DFT results

Mg₅NiZn₄ (space group P4/mmm) by r2SCAN => density of states within about 0.2 eV of the Fermi energy 0.316 states/eV per atom
Ta₃Pd₇Au₂ (space group I4/mmm), neutral antisite Au on the Pd sublattice (Au_{Pd}) (next to 2 Au, 6 Pd and 4 Ta), 24-atom cell by r2SCAN => density of states within about 0.4 eV of the Fermi energy 0.505 states/eV per atom
Hf₂RuGe₂ (space group P4/mbm), neutral Hf vacancy (V_{Hf}), 30-atom cell by r2SCAN+SOC => density of states within about 0.4 eV of the Fermi energy 0.451 states/eV per atom
Pd4AuAl (space group C2/m), neutral Au vacancy, 36-atom cell, from the pure elements by HSE06 (remark: doubtful: it includes the strain energy of another functional's geometry) => energy of formation 1.5 eV
WSnS4 (space group C2/m), sheet, 4 layers by r2SCAN+D3(BJ) => density of states within about 0.2 eV of the Fermi energy 0.248 states/eV per atom
Ti₅Au₂Al (space group I4/mmm), neutral Au vacancy (V_{Au}), 32-atom cell, from the pure elements by r2SCAN+SOC (remark: doubtful: it includes the strain energy of another functional's geometry) => energy of formation 2.2 eV
PtSeTe (space group C2/m), (010)-oriented surface, 4.0 Å film by PET-OMat-S (machine-learned potential) => surface energy per unit area 0.4 J m-2
orthorhombic MgSiN₂ (space group Pna2₁), Ca on the Mg site (Ca_{Mg}), 1 in 8 by LDA (remark: doubtful: it includes the strain energy of another functional's geometry) => ΔE_sub 0.2 eV
Zn2SnSiP4 (space group I-4), Ge substituting for P, 1 in 16 by r2SCAN => ΔE_sub 1.6 eV
Hf2PdH2 (space group I4/mmm), (101) surface, 12.2 Å film by rev-vdW-DF2 (remark: doubtful: it includes the strain energy of another functional's geometry) => surface energy per unit area 2.1 J m-2
Fe4P2O11 (space group P-1) by PBEsol (remark: not the ground state) => total magnetic moment per atom 1.1 μ_B/atom
Ti5ZnAl4 (space group P4/mmm) by OFR2 => density of states within about 0.4 eV of the Fermi energy 0.874 states/eV per atom
H₃Sn₂PCO₃Cl₂ (space group P1̄), As on the P site (As_{P}), 1 in 4 by rVV10 => lattice parameter a 4.762 Å, b-axis lattice constant 6.057 Å, unit-cell parameter c 13.76 Å, mean dopant–neighbour distance over the 3 closest atoms 1.732 Å, change in average atomic volume 1.107 %
KNaGe₂As₂, film, in (112̄0) orientation,, about 8 Å thick, with In for the outermost Na by LDA => EA 2.8 eV
CrB-type SrGe (space group Cmcm), (001) surface, 6.2 Å film by PET-OMAD-S (machine-learned potential) => surface energy per unit area 0.7 J m-2
A15 Mo, (001)-oriented surface, 5.6 Å film by HSE06 => density of states within about 0.2 eV of the Fermi energy 1.073 states/eV per atom
Sr₉LaPd₄In₂ (space group P1), close pair by PET-MAD-S 1.6 (machine-learned potential) => defect–defect interaction energy (negative if attractive) 0.047 eV
Hf₆VSb₂ (space group P6̄2m) by MACE-MPA-0 (machine-learned potential) => E_form -0.3 eV/atom
AgC4N3 (space group Ima2) by r2SCAN+rVV10 => lattice parameter a 7.866 Å, unit-cell parameter c 6.378 Å [measured: a = 8.008, b = 10.072, c = 6.228 Å (single crystal, 250 K, single-crystal X-ray diffraction, on the paper's own axes)]
BeCdGe₂As₄ (space group I4̄) by PET-MAD-S 1.6 (machine-learned potential) => E_form -0.2 eV/atom
Ta₂WC₃ (space group I4/mmm) by PBEsol => minimum optical phonon frequency ω_min at the Γ point (imaginary modes negative) 112.2 cm-1
ScPd₂In₂ (space group P3̄m1), (101̄0)-oriented surface, 11.8 Å film by BEEF-vdW (remark: doubtful: it includes the strain energy of another functional's geometry) => surface energy per unit area 1.2 J m-2
Hf3Cu (space group P4/mmm), (110) surface, 4.4 Å film by rVV10 => density of states within about 0.2 eV of the Fermi energy 1.080 states/eV per atom
BaSnBi2 (space group Cmcm) by r2SCAN => calculated band-gap energy 0.0 eV
CsClF₂ (space group C2/m), (100)-oriented surface, 12.5 Å film by HISS+SOC => calculated band-gap energy 6.6 eV
Ba₄PI₅ (space group C2/m) by PBEsol => modulus of rigidity (Hill average) 7.02 GPa, Young's modulus (Voigt–Reuss–Hill average) 17.91 GPa, Poisson's ratio (Hill) 0.276, longitudinal sound speed in the polycrystalline material 2.274 km s⁻¹, isotropic aggregate VS 1.266 km s⁻¹
CaZr₂TeO₈ (space group Cmmm), Ba on the Ca site (Ba_{Ca}), 1 in 4 by optB88-vdW (remark: doubtful: it includes the strain energy of another functional's geometry) => ΔE_sub 2.4 eV
Y₃Au₂Zn₃, film, in (010) orientation,, about 10 Å thick (on the ordered crystal's own axes), with Gd for the outermost Y by r2SCAN => total magnetic moment per atom 1.0 μ_B/atom
BaV₂F₆ (space group P3̄1m), neutral H interstitial (Hᵢ), 27-atom cell by PBEsol (remark: not the ground state) => total magnetization of the cell 17 Bohr magnetons, max. atomic spin moment ms 2.255 Bohr magnetons
Y₃Al₄Ge₂ (space group P31m), As on the Ge site (As_{Ge}), 1 in 6 by PET-OMAD-S (machine-learned potential) => ΔE_sub -0.4 eV
ZrSn3S4Se4 (space group C2/m), Sb substituting for S (next to 3 Sn), 1 in 8 by PET-MAD-S 1.6 (machine-learned potential) => ΔE_sub 1.5 eV
TiAuZn2 (space group Fm-3m), neutral Zn vacancy, 32-atom cell, from the pure elements by r2SCAN => energy of formation 0.4 eV